{"formula": "hafnium silicate", "sg": "Pmmm", "expt.": "HfSiO4 (I41/amd): formation enthalpy = -2050 kJ/mol, or -3.542 eV/atom (powder, 298 K, drop solution calorimetry)", "xc": "DFT-PBEsol", "formation energy from the elements [eV per atom]": -2.96}
{"formula": "YHfZr6Cu4", "sg": "I4mm", "xc": "HSEsol", "D(E) averaged from about 0.4 eV below to about 0.4 eV above E_F [states/eV per atom]": 0.450}
{"formula": "rock-salt HgSe", "sg": "Fm-3m", "case": "at 3 GPa", "expt.": "HgSe (F-43m) at ambient pressure: volume = 27.98 Å³/atom (diffraction)", "xc": "DFT-r2SCAN", "atomic volume [Å^3/atom]": 22.8}
{"formula": "Mn6FeGaO2", "sg": "Fm-3m", "xc": "DFT-r2SCAN", "net spin moment [Bohr magnetons per atom]": 2.39}
{"formula": "VMoNi8", "sg": "P4/m", "case": "+1.6% [100] uniaxial strain, lateral dimensions fixed", "xc": "AM05", "D(E) averaged from about 0.2 eV below to about 0.2 eV above E_F [states/eV per atom]": 1.200}
{"formula": "Cr4NiGaC2", "sg": "P-6m2", "xc": "rSCAN", "atomic volume [Å^3/atom]": 10.5}
{"formula": "CsNa2AsSe4", "sg": "I-42m", "xc": "RS-DDH", "calculated band-gap energy [eV]": 2.71}
{"formula": "In5GaP2As4", "sg": "P4mm", "case": "under 1.5 GPa pressure", "xc": "MACE-MPA-0 (machine-learned potential)", "atomic volume [Å^3/atom]": 21.7}
{"formula": "CdZrO3", "sg": "R-3", "case": "on the lattice of NiZrO3", "xc": "DFT-PBEsol", "calculated band-gap energy [eV]": 3.61}
{"formula": "MnZnB", "sg": "Cmmm", "xc": "DFT-PBEsol", "softest optical mode frequency at q = 0 (negative if unstable) [cm-1]": 73.79}
{"formula": "Cu2Bi2HfO4SeS", "sg": "Cmcm", "xc": "DFT-HSE06", "calculated smallest valence-to-conduction band gap at the same k-point [eV]": 1.718}
{"formula": "Ga4AlP5", "sg": "R3m", "case": "(0001) plane strained biaxially by +2.4%", "xc": "DFT-PBEsol", "atomic volume [Å^3/atom]": 20.9}
{"formula": "Pd7Ni2Sn2Sb", "sg": "P-3m1", "case": "under 12 GPa pressure", "xc": "DFT-PBEsol", "D(E) averaged from about 0.4 eV below to about 0.4 eV above E_F [states/eV per atom]": 0.487}
{"formula": "Cs2Cd2AsBi", "sg": "P4mm", "xc": "PET-OMAD-S (machine-learned potential)", "elastic constant C44 [GPa]": 10.65, "ν_H": 0.234, "v_L (polycrystal) [km/s]": 2.345, "transverse acoustic velocity v_T in polycrystalline form [km/s]": 1.381, "θ_D from elastic constants [K]": 141.0}
{"formula": "AlSnO3", "sg": "P-31m", "xc": "DD-r²SCANH", "calculated smallest valence-to-conduction band gap at the same k-point [eV]": 4.512}
{"formula": "Al2NO", "sg": "R-3m", "xc": "BEEF-vdW", "remark": "doubtful: it includes the strain energy of another functional's geometry", "formation energy from the elements [eV per atom]": -1.07}